- SnSb₂Te₄ (R-3m, #166), -1.5% strain applied along the [1-100] axis: DFT (LDA) lowest optical phonon at the zone centre (negative if imaginary) 38.17 cm⁻¹
- In₃Y₂La (P4/mmm, #123): DFT-r2SCAN formation energy -0.6 eV per atom
- Si2GeAl (Cm), on the lattice of Si2GeSn: DFT-PBEsol calculated band gap 0.0 eV
- HgZn₂AsI₃ (Pm, #6), biaxially strained by +0.8% in the (010) plane: DFT-r2SCAN lowest optical phonon at the zone centre (negative if imaginary) 23.43 cm⁻¹
- ZnRuZr₂ (P4/mmm, #123): DFT-PBEsol lowest optical phonon at the zone centre (negative if imaginary) 112.1 cm⁻¹, resistivity from phonons at 300 K (in the basal plane) 29.03 μΩ cm, resistivity from phonons at 300 K (along c) 31.42 μΩ cm, electron-phonon coupling constant λ 0.299, electrons' mean free path at 300 K 7.265 nm
- Ti₂CAs (R-3m, #166): DFT-HSE06 (remark: doubtful: it includes the strain energy of another functional's geometry) energy relative to the P63/mmc structure 99.98 meV/atom
- NbSe (P-6m2, #187), lattice parameters set to NbS values: DFT-HSE06 (remark: without LO-TO splitting) highest zone-center phonon frequency 361 cm⁻¹
- Pb₂SrRb₂Se₄ (C2/m, #12): PET-MAD-S 1.6 (machine-learned potential) formation energy -1.3 eV per atom
- CdAlGaSe3Te (P1), +3% biaxial strain in the (100) plane: DFT-PBEsol volume 28 Å³ per atom
- AgPSnS₄ (Imma, #74): DFT-r2SCAN density 4.312 g/cm³, mean distance to the nearest neighbour 2.493 Å, lattice constant a 7.421 Å, lattice constant b 7.637 Å, lattice constant c 10.48 Å, mean distance from the P site to its 6 nearest neighbours 2.520 Å
- Pt₃Rh (P4/mmm, #123): DFT-PBEsol density of states within about 0.2 eV of the Fermi level 1.798 states/eV per atom, mean Fermi velocity 3.420 10⁵ m/s, Drude plasma energy (mean over directions) 7.795 eV, Drude plasma energy (in the basal plane) 7.985 eV, Drude plasma energy (along c) 7.402 eV, resistivity times mean free path, ρλ (mean over directions) 3.734 10⁻¹⁶ Ω m²
- ordered Ga₀.₇₅Al₀.₂₅As (P-4m2, #115): DFT-r2SCAN (remark: without LO-TO splitting) highest zone-center phonon frequency 384 cm⁻¹
- Be₄Si₃CN₈ (C2, #5), -3.6% strain applied along the [001] axis: EV93 calculated smallest direct gap 3.859 eV
- SnSeTe (P-3m1, #164), +3% biaxial strain in (0001), no Poisson relaxation: rVV10 (remark: without LO-TO splitting) highest zone-center phonon frequency 135 cm⁻¹
- Al₂In₂N₃Sb (Pmm2, #25): DFT-PBEsol formation energy -0.4 eV per atom
- La₂SrS₂H₄ (I4/mmm, #139): r2SCAN+D3(BJ)-ATM static dielectric constant 14
- HgSrBaSb₂ (Cmc2₁, #36): DFT-HSE06 (remark: doubtful: it includes the strain energy of another functional's geometry) formation energy -1.0 eV per atom
- Ga₂HfIn₃Pd₆ (Cmmm, #65): DFT-r2SCAN formation energy -0.6 eV per atom
- Al₄Se₃SH₄ (P1, #1): r2SCAN+D3(BJ) highest zone-centre vibration of the computed cell 4365 cm⁻¹
- HfZnF₆ (Fm-3m, #225): DFT-r2SCAN volume 16 Å³ per atom
- KNa3Te2 (P-4m2): r2SCAN+D4 (remark: doubtful) hole mass (harmonic mean over directions) 1.037 m_e
- FeAuBi3 (P21/m): HISS net magnetic moment 0.5 μB per atom
- ordered GeSe₀.₅Te₀.₅ (R3m, #160), -1.5% strain applied along the [1-100] axis: HLE17 calculated smallest direct gap 1.547 eV
- NaLiCdTiO4 (I-4), +3% biaxial strain in the (001) plane: DFT-r2SCAN energy relative to the unstrained cell 2.897 meV/atom, mean in-plane stress, positive in tension 1.141 GPa
- In₂MgO₄ (Cmcm, #63): AM05 calculated smallest direct gap 1.573 eV
- ordered In₀.₂₅Ga₀.₂₅Al₀.₅N (R3m, #160), biaxially strained by -3.6% in the (0001) plane: DFT-HSE06 calculated smallest direct gap 1.955 eV
- V (Pm-3n, #223): DFT-HSE06 density of states within about 0.2 eV of the Fermi level 0.375 states/eV per atom
- LaLi₂KAs₂ (C2/m, #12): DFT-PBEsol volume 24 Å³ per atom
- V2Mo3 (R-3m): DFT-PBEsol lowest optical phonon at the zone centre (negative if imaginary) 211.1 cm⁻¹, resistivity from phonons at 300 K (in the basal plane) 6.306 μΩ cm, resistivity from phonons at 300 K (along c) 7.021 μΩ cm, electron-phonon coupling constant λ 0.274, electrons' mean free path at 300 K 12.45 nm
- YKSeTe (R3m, #160): DFT-PBEsol volume 31 Å³ per atom
- Al₆Pt₃Nb₂Ta (Cmmm, #65): AM05 volume 15 Å³ per atom
- Mg₃BN₃ (P4/mmm, #123): PET-MAD-S 1.6 (machine-learned potential) volume 11 Å³ per atom [observed: Mg3BN3 (P63/mmc): volume 12.46 Å³/atom (diffraction)]